Task: estimate the DFT-LDA result for a nanosheet of gallium monosulfide (GaS) [#186] (2 layers thick).
Answer: valence band maximum below the vacuum level 6.09 eV
In the lab, GaS (P63/mmc) shows an ionisation energy of 6.5 eV (ultraviolet photoemission in ultrahigh vacuum).

Q: What does r2SCAN meta-GGA give for delta′-LiAl3(111) surface (thickness t = 7.0 Å)?
A: The surface energy per unit area is 0.84 J/m^2.

Q: What does PBE+D3(BJ) give for the (11-20) surface of CuInO2 [P3m1] (3.5 Å film)?
A: The valence band maximum below the vacuum level is 4.88 eV.

Task: estimate the DFT (PBEsol) result for neutral H(i) in cubic potassium silicofluoride (36-atom supercell).
Answer: M_tot per cell 1 μ_B

Task: estimate the GFN1-xTB (tight binding) result for ordered CuBr0.5Cl0.5 [#115].
Answer: Debye temperature ΘD from the average sound velocity 197.9 K

Q: What does DFT (PBEsol) give for neutral V(Sb) in SbFeO3 [#161] (30-atom supercell)?
A: The average nearest-neighbor outward relaxation at the defect site is 0.314 Å and the maximum change in position of a host atom is 0.586 Å.

Task: estimate the r2SCAN+D3(BJ)-ATM result for a nanosheet of NbWS2Se2 [#8] (1 layer thick) (remark: doubtful: it includes the strain energy of another functional's geometry).
Answer: ΔEf -0.88 eV per atom

Task: estimate the PET-OMat-S (machine-learned potential) result for CoCu(11-20) surface [#187] (thickness t = 6.1 Å).
Answer: surface energy per unit area 1.97 J/m^2

Task: estimate the r2SCAN+SOC result for Ta substituting for Ti in Ti2AuCuSi4 [P-4m2] (1 in 8).
Answer: N(E) within ~0.4 eV of EF 0.380 states/eV per atom

Q: What does SevenNet-l3i5 (machine-learned potential) give for Ru2Pt [#71]?
A: The ΔEf is 0.02 eV per atom.

Task: estimate the r2SCAN meta-GGA result for Ga3P2As(010) surface [#44] (thickness t = 17.5 Å).
Answer: calculated lowest direct band-gap energy E_dir 1.847 eV

Q: What does DFT (PBE) give for the (11-20) surface of calcium carbodiimide (CaCN2) [#166] (thickness t = 7.4 Å)?
A: The surface energy per unit area is 0.60 J/m^2.

Q: What does MACE-MPA-0 (machine-learned potential) give for CCOC (Ca2CuO2Cl2) [#139]?
A: The ΔEf is -2.17 eV per atom.

Q: What does DFT (PBE) give for FeSi-type manganese silicide(001) surface (thickness t = 6.8 Å)?
A: The magnetization M is 0.87 μB per atom.

Q: What does r2SCAN meta-GGA give for Ba(Sr) in SrPd2As2 [#139] (site fraction 1/5)?
A: The lattice parameter a is 4.417 Å, the lattice parameter c is 10.35 Å, the ⟨d⟩ from the doped site to its 16 NNs is 3.412 Å and the change in cell volume per atom is 1.352 %.

Task: estimate the DFT (PBEsol) result for ordered Mg0.5Zn0.5Se(10-10) surface [#186] (thickness t = 10.6 Å).
Answer: valence band maximum below the vacuum level 6.09 eV

Task: estimate the rVV10 result for a sheet of PbSnO2 [I-4m2] (2 layers).
Answer: valence band maximum below the vacuum level 4.47 eV

Task: estimate the MACE-MPA-0+D3(BJ) (machine-learned potential) result for Bi(Se) in antimony selenide iodide (SbSeI) [#62] (site fraction 1/8).
Answer: energy of substitution 0.98 eV

Q: What does revPBE give for Ir(Nb) (site 1 of 2) in magnesium metaniobate (MgNb2O6) [#113] (site fraction 1/8)?
A: The M_tot per cell is 2 μ_B and the maximum local spin moment is 0.973 μ_B.

Q: What does PBE0@PBE give for ordered AlP0.5Sb0.5(11-20) surface [#160] (thickness t = 12.4 Å)?
A: The calculated band gap is 1.86 eV.

Task: estimate the DFT-LDA result for Ni3Te2(100) surface [#11] (thickness t = 12.2 Å).
Answer: workfunction 4.63 eV

Task: estimate the DFT (PBE) result for ordered Sn0.5Ge0.5Se(11-20) surface [#160] (thickness t = 8.2 Å).
Answer: valence band maximum below the vacuum level 4.81 eV

Q: What does r2SCAN+D4 give for a nanosheet of HAlO2?
A: The valence band maximum below the vacuum level is 6.06 eV.

Task: estimate the HSE06@PBE result for Bi2Sb2Se3Te3 [Cm].
Answer: calculated band gap 0.18 eV

Q: What does PBEsol+D3(BJ) give for a nanosheet of ordered Bi3SbSe3.5S2.5 (remark: doubtful: it includes the strain energy of another functional's geometry)?
A: The E_mix (reference: Bi3SbSe6 and Bi3SbS6 sheets of the same type) is 8.806 meV per atom.

Q: What does DFT (PBE) give for a thin (010)-oriented layer of CoCuSi2 (thickness: approx. 11 Å, indexing: ordered cell, substitution: Li for outermost Cu)?
A: The N(E) within ~0.2 eV of EF is 0.410 states/eV per atom.

Task: estimate the DFT (PBE) result for neutral Si(W) in ordered W0.5Mo0.5Ge0.5Si1.5 [#11] (24-atom supercell).
Answer: N(E) within ~0.4 eV of EF 0.328 states/eV per atom

Q: What does DFT (PBEsol) give for InGa3C6N12 [R3]?
A: The D_calc is 3.530 g/cm³, the mean NN distance is 1.381 Å, the lattice parameter a is 5.718 Å, the lattice parameter c is 28.12 Å, the mean bond length at the Ga site for 6-fold coordination is 2.073 Å and the mean bond length at the In site for 6-fold coordination is 2.211 Å.

Task: estimate the DFT (PBEsol) result for orthorhombic nickel monogermanide(100) surface (thickness t = 5.3 Å).
Answer: workfunction 4.52 eV

Task: estimate the DFT (PBEsol) result for FeIr3 [#221] (remark: doubtful).
Answer: V/N 13.1 Å³ per atom

Q: What does DFT (PBE) give for 2H-copper(I) gallium oxide(11-20) surface [#194] (thickness t = 6.0 Å)?
A: The mean NN distance is 1.866 Å, the vertical distance between the film's topmost and bottommost nuclei is 4.735 Å and the shortest interatomic distance is 1.848 Å.

Q: What does r2SCAN meta-GGA give for half-Heusler TiCoSb [F-43m]?
A: The lattice parameter a is 5.853 Å, the D_calc is 7.572 g/cm³, the mean NN distance is 2.534 Å and the mean bond length at the Ti site for 4-fold coordination is 2.534 Å.
When it is measured, a = 5.883 Å (C1b half-Heusler, X-ray powder diffraction).